## chalcopyrite CdGeAs<sub>2</sub>
HSE results
calculated minimum direct band gap: 0.44 eV
crystallographic density D<sub>x</sub>: 5.49 g cm⁻³
signed distance to the hull of all other phases (positive above): -24 meV per atom
expt.: band gap 0.53 eV (0 K), density 5.6 g/cm³ (chalcopyrite, 298 K, crystalline)

## LiCaAlN<sub>2</sub> (lithium calcium aluminum nitride) (#14)
HSE results
calculated minimum direct band gap: 4.04 eV

## KGaSb<sub>4</sub> (potassium gallium antimonide) (#62)
HSE results
calculated minimum direct band gap: 0.76 eV

## monoclinic Al<sub>2</sub>SrO<sub>4</sub>
HSEsol results
calculated minimum direct band gap: 6.04 eV
crystallographic density D<sub>x</sub>: 3.64 g cm⁻³
signed distance to the hull of all other phases (positive above): 0 meV per atom
expt.: band gap 6.5 eV

## BiGaO3 (Pcca)
HSE results
calculated minimum direct band gap: 3.18 eV
crystallographic density D<sub>x</sub>: 7.74 g cm⁻³
signed distance to the hull of all other phases (positive above): 15 meV per atom

## Sr<sub>9</sub>Sn<sub>3</sub>O<sub>2</sub> (strontium tin oxide) (#164)
HSE results
calculated minimum direct band gap: 0.34 eV

## HgZn<sub>2</sub>S<sub>3</sub> (mercury zinc sulfide) (#9)
r²SCAN results
calculated minimum direct band gap: 1.46 eV

## Ga<sub>2</sub>Si<sub>2</sub>O<sub>7</sub> (#2)
HSE results
calculated minimum direct band gap: 6.01 eV
calculated band gap including spin-orbit coupling: 5.75 eV
crystallographic density D<sub>x</sub>: 4.19 g cm⁻³
signed distance to the hull of all other phases (positive above): 40 meV per atom

## Ca<sub>3</sub>Ga<sub>4</sub>O<sub>9</sub> (calcium gallium oxide) (#35)
HSE results
calculated minimum direct band gap: 4.44 eV
crystallographic density D<sub>x</sub>: 4.20 g cm⁻³
signed distance to the hull of all other phases (positive above): -2 meV per atom

## rutile SnO2 (P42/mnm)
HSE results
calculated minimum direct band gap: 2.93 eV
calculated band gap including spin-orbit coupling: 2.93 eV
crystallographic density D<sub>x</sub>: 6.94 g cm⁻³
signed distance to the hull of all other phases (positive above): -458 meV per atom
expt.: band gap 3.5 eV (approximate), band gap 3.6 eV (rutile, direct, low temperature), density 6950 kg/m³ (tetragonal, 293 K)

## Sr2La2MgSn3O12 (P1)
HSE results
calculated minimum direct band gap: 4.61 eV

## ZnMnTi2O6 (R3)
HSE results
calculated minimum direct band gap: 3.30 eV

## Tl<sub>2</sub>SnTe<sub>3</sub> (thallium tin telluride) (#62)
HSE results
calculated minimum direct band gap: 1.17 eV

## CaMn<sub>2</sub>F<sub>10</sub> (calcium manganese fluoride) (#5)
HSE results
calculated minimum direct band gap: 4.08 eV
crystallographic density D<sub>x</sub>: 2.91 g cm⁻³
signed distance to the hull of all other phases (positive above): 38 meV per atom

## BN (#216)
HSE results
calculated minimum direct band gap: 10.65 eV
crystallographic density D<sub>x</sub>: 3.54 g cm⁻³
signed distance to the hull of all other phases (positive above): 41 meV per atom
expt.: density 3.45 g/cm³ (zincblende, 298 K); BN (hexagonal (layered), P63/mmc): smallest direct gap 6.42 eV (film, 300 K, photocurrent excitation spectroscopy)

## KC2N3 (P21/c)
HSE results
calculated minimum direct band gap: 5.09 eV

## NaTa3O8 (Ibam)
HSE results
calculated minimum direct band gap: 4.44 eV
calculated band gap including spin-orbit coupling: 4.26 eV

## ilmenite-type VCuO<sub>3</sub> (#148)
HSE results
calculated minimum direct band gap: 1.46 eV

## Ir2BrCl5 (Cm)
HSE results
calculated minimum direct band gap: 3.27 eV

## ZnLi<sub>2</sub>GeO<sub>4</sub> (#7)
HSE results
calculated minimum direct band gap: 5.09 eV
calculated band gap including spin-orbit coupling: 5.09 eV

## Mg<sub>2</sub>NiTa<sub>2</sub>O<sub>8</sub> (magnesium nickel tantalum oxide) (#15)
HSE results
calculated minimum direct band gap: 5.24 eV
calculated band gap including spin-orbit coupling: 4.91 eV

## NdNbO<sub>4</sub> (neodymium niobium oxide) (#15)
HSE results
remark: 4f levels left out
calculated minimum direct band gap: 5.36 eV
calculated band gap including spin-orbit coupling: 5.28 eV

## ZnInAlTe4 (I-4)
HSE results
calculated minimum direct band gap: 2.19 eV

## Ga<sub>2</sub>BaGeSe<sub>6</sub> (#1)
HSE results
calculated minimum direct band gap: 2.88 eV
calculated band gap including spin-orbit coupling: 2.79 eV
crystallographic density D<sub>x</sub>: 4.95 g cm⁻³
signed distance to the hull of all other phases (positive above): 20 meV per atom
expt.: Ga2BaGeSe6 (R3): band gap 2.38 eV; Ga2BaGeSe6 (trigonal, R3): band gap 2.22 eV, density 5.201 g/cm³ (X-ray density)